Calculated properties

[PET-MAD-S 1.6 (machine-learned potential)] GaAl2NP2 [P3m1, trigonal], -1.5% (0001) biaxial strain: mean atomic volume = 16.5 Å3/atom
[PET-OMat-S (machine-learned potential)] WMoN2 [Pmm2, orthorhombic]: mean atomic volume = 10.3 Å3/atom
[PET-OMAD-S (machine-learned potential)] CaBa3 [Pm-3m]: mean atomic volume = 53.9 Å3/atom
[DFT-PBE] hcp strontium: mean atomic volume = 55.3 Å3/atom [observed: Sr (Fm-3m): volume = 56.32 Å³/atom (diffraction)]
[DFT-PBEsol] chalcopyrite GaAlAs2: mean atomic volume = 22.8 Å3/atom
[PET-OMat-S+D3(BJ) (machine-learned potential)] GeO2 (germanium dioxide) [I4_1/amd, tetragonal]: mean atomic volume = 10.7 Å3/atom [observed: GeO2 (P42/mnm): volume = 9.22 Å³/atom (diffraction)]
[DFT-r2SCAN] ceria (CeO2) [Fm-3m], +2% biaxial strain in the (001) plane: mean atomic volume = 13.8 Å3/atom [observed: unstrained CeO2 (Fm-3m): volume = 13.18 Å³/atom (298 K, diffraction)]
[DFT (LDA)] CaZn2P2 [P-3m1, trigonal]: mean atomic volume = 17.8 Å3/atom [observed: volume = 19.31 Å³/atom (diffraction)]
[Tersoff (force field)] SiGe [P-6m2], +1.2% biaxial strain in the (0001) plane: mean atomic volume = 21.7 Å3/atom
[rSCAN] ScInN2 [P-4m2, tetragonal], +0.5% (001) biaxial strain: mean atomic volume = 15.1 Å3/atom
[DFT-r2SCAN] PtAl2 (platinum dialuminide) [P-3m1, trigonal]: mean atomic volume = 15.3 Å3/atom [observed: PtAl2 (Fm-3m): volume = 17.20 Å³/atom (diffraction)]
[DFT-r2SCAN] cubic Laves phase LaIr2: mean atomic volume = 19.0 Å3/atom [observed: volume = 18.92 Å³/atom (diffraction)]
[PET-MAD-S 1.6 (machine-learned potential)] RuIrAgCu [P3m1, trigonal]: mean atomic volume = 14.2 Å3/atom
[SevenNet-l3i5 (machine-learned potential)] purple plague (AuAl2) [Fm-3m]: mean atomic volume = 18.6 Å3/atom [observed: volume = 18.00 Å³/atom (diffraction)]
[DFT-PBEsol] Ba2ZnN2 [I4/mmm, tetragonal]: mean atomic volume = 21.9 Å3/atom [observed: volume = 22.51 Å³/atom (diffraction)]
[DFT-PBE] La2S3 (lanthanum sulfide) [P-3m1, trigonal]: mean atomic volume = 26.9 Å3/atom [observed: La2S3 (Pnma): volume = 25.78 Å³/atom (diffraction)]
[DFT-PBEsol] B2 RhAl [Pm-3m]: mean atomic volume = 13.1 Å3/atom
[DFT-PBEsol] Pd2AuInSn [P3m1]: mean atomic volume = 18.9 Å3/atom
[DFT-PBE] AlMoC2 [P-6m2, hexagonal]: mean atomic volume = 11.6 Å3/atom
[PET-OMat-S (machine-learned potential)] TaTiC2 [P-6m2, hexagonal]: mean atomic volume = 12.7 Å3/atom
[GFN1-xTB (tight binding)] BN (boron nitride) [F-43m, cubic], -1.5% uniaxial strain parallel to [110]: mean atomic volume = 5.8 Å3/atom [observed: unstrained BN (F-43m): volume = 5.91 Å³/atom (diffraction)]
[GFN1-xTB (tight binding)] cubic aluminum arsenide, +1.5% uniaxial strain parallel to [001]: mean atomic volume = 21.8 Å3/atom [observed: unstrained AlAs (F-43m): volume = 22.67 Å³/atom (diffraction)]
[PET-OMAD-S (machine-learned potential)] Rh3Pt [Pm-3m, cubic]: mean atomic volume = 13.8 Å3/atom
[DFT (LDA)] antifluorite lithium oxide, at 9 GPa: mean atomic volume = 7.3 Å3/atom [observed: Li2O (Fm-3m) at ambient pressure: volume = 8.22 Å³/atom (diffraction)]